[GGA-PBE] S1 Zn1 in P3m1, under biaxial strain of -2.4% in the (0001) plane: E_strained − E_unstrained = 11.51 meV per atom, average in-plane stress (tensile positive) = -3.681 GPa
[LAK] Ba3 Hf1 O9 Zr2 in Cmmm: electron effective mass m* = 0.52 m_0
[r2SCAN+rVV10] fluorite-type BaF2 (remark: without LO-TO splitting): highest phonon wavenumber at q = 0 (without LO–TO splitting) = 258 cm^-1; vs lab value: highest zone-centre phonon 240.9 cm⁻¹ (fluorite, single crystal, 300 K, Raman spectroscopy)
[r2SCAN+rVV10] Ni3 Pt1 in Pm-3m, keeping the MnNi3 lattice (remark: doubtful): ⟨vF⟩ = 2.625 10⁵ m/s
[RPBE] Ni5 Sc1 in P6/mmm, [0001] axis strained by -2.4%, remaining dimensions unchanged: net spin moment = 0.27 μB/atom
[GGA-PBEsol] ordered Mg0.5Zn0.5O in P3m1, P3m1 ordering, 17% unlike pairs: lattice parameter a = 3.230 angstrom, c-axis lattice parameter = 15.78 angstrom, calculated density = 4.252 g/cc, mean NN distance = 1.973 angstrom
[DFT-LDA] BaAl4Si3 in P4/mmm: electronic DOS in a window of about ±0.2 eV centered on the Fermi energy = 0.395 states/eV per atom
[PBE+D3(BJ)] Hf2 S6 Zr1 in C2/m (remark: doubtful): electron effective mass m* = 0.57 m_0
[GGA-PBE] Ag1 Cu1 Sn1 in P3m1: electronic DOS in a window of about ±0.2 eV centered on the Fermi energy = 0.340 states/eV per atom
[PBE+D3(BJ)] Al1 S1 in P63mc, keeping the GaS lattice: mh* (harmonic average over directions) = 0.563 m_0
[HSE] O9 Ru1 Sr3 Ti1 Zr1 in P3m1: net spin moment = 0.13 μB/atom
[PET-OMAD-S (machine-learned potential)] C5 Si3 Ta2 in I-4m2, under biaxial strain of -0.8% in the (001) plane: E_strained − E_unstrained = 1.506 meV per atom, average in-plane stress (tensile positive) = -2.578 GPa
[GGA-PBEsol] ordered Ge0.25Si0.75 in P3m1, external pressure of 8 GPa: volume change = -7.403 %
[rev-vdW-DF2] ordered W0.5Mo0.5Te2 in P-6m2: electron effective mass m* = 0.46 m_0
[r²SCAN] O6 Ti1 Y3 in P-62m, under biaxial strain of +2% in the (0001) plane: strain perpendicular to the (0001) plane = -1.526 %
[GGA-PBEsol] layered α-LiAlO2, +1% strain applied along the [0001] axis: V/N = 8.1 Å³/atom; vs lab value: unstrained LiAlO2 (P41212): volume 10.43 Å³/atom (345 K, diffraction)